Calculations on the (0001) surface plane of rhombohedral Nb2Re4Ni6P11S2 (No. 160) (spin polarisation off) with r2SCAN yield a work function of 6.17 eV. With r2SCAN, we obtain for orthorhombic SrLaY4O8 (No. 31) a theoretical E_g of 0.00 eV. With r2SCAN, we obtain for tetragonal Ir3AsP (No. 139) a rigidity modulus of 46 GPa and an E of 124 GPa. Calculations on monoclinic Sc4Te5Se (No. 12) with r2SCAN+rVV10 yield a rigidity modulus of 26 GPa and an E of 64 GPa. Calculations on monoclinic Ba2CoO4 (No. 14) with r2SCAN+U yield a total magnetic moment per atom of 0.00 μB per atom. Calculations on monoclinic TaTe2 (No. 12) with rev-vdW-DF2 yield an E_form of -0.34 eV per atom. With r2SCAN, we obtain for the (10-1) surface plane of monoclinic PbIn16Se7S16 (No. 5) a valence band maximum below the vacuum level of 5.65 eV. Calculations on monoclinic K3GdSc2O6 (No. 12) with an estimate of Ce³⁺'s light (PBEsol ΔSCF and a learned potential's force constants, scaled to measurement) yield an estimated photon energy of 5d → 4f emission from trivalent cerium of 1.93 eV. Calculations on hexagonal ScRe3N6 (No. 182) with r2SCAN yield a total magnetic moment per atom of 0.00 μB per atom. With r2SCAN, we obtain for the (0001) surface of TaV2ZnC2 (P63/mmc) a surface formation energy of 1.79 J/m^2. Calculations on tetragonal ZnCoSe2 (No. 122) with r2SCAN+rVV10 yield a total magnetic moment per atom of 0.00 μB per atom. Calculations on the (20-21) surface of LaNi2Ru3 (P6/mmm) with r2SCAN yield a surface formation energy of 1.99 J/m^2. Calculations on monoclinic CsMg2(BF4)5 (No. 12) with r2SCAN yield an E_form of -3.28 eV per atom. With r2SCAN+rVV10, we obtain for monoclinic CsRbNi12In14 (No. 10) a total magnetic moment per atom of 0.00 μB per atom. With r2SCAN+U, we obtain for Ce5Cu2Th2O16 (Fddd) a volume of 13.4 Å³/atom. Calculations on the (112) surface of OsPt3Si2 (P-4m2) with r2SCAN yield a surface formation energy of 1.98 J/m^2. With r2SCAN, we obtain for monoclinic Hg3O(AsO4) (No. 14) a rigidity modulus of 16 GPa and an E of 43 GPa. With r2SCAN, we obtain for the (001) surface plane of orthorhombic TiTa3Pt8 (No. 38) a surface formation energy of 1.92 J/m^2. Calculations on monoclinic NiGe(OH)6 (No. 4) with r2SCAN+U yield a bulk modulus K of 52 GPa. Calculations on trigonal Zn19S18 (No. 156) with HSE06 yield a theoretical minimum direct energy gap of 2.17 eV. With HSE06, we obtain for rhombohedral LiCuSi2B12 (No. 160) a theoretical E_g of 1.95 eV. Calculations on Co15V(TeO3)8F16 (P1) with r2SCAN+U yield a largest atomic magnetic moment of 2.62 μ_B, a magnetic polarization J of 0.00 T and an energy advantage of parallel spin alignment over the best alternative arrangement of -9 meV per magnetic atom. Calculations on rutile HfO2 with HSE06 yield a volume of 12.6 Å³/atom. In experiments on HfO2 (P21/c), the volume is 11.53 Å³/atom (diffraction). Calculations on triclinic Pa2GeO6 (No. 2) with r2SCAN yield a calculated density of 7.79 g/cm3, a decomposition energy (negative if stable) of 105 meV/atom and a cohesive energy of the solid of 6.93 eV per atom.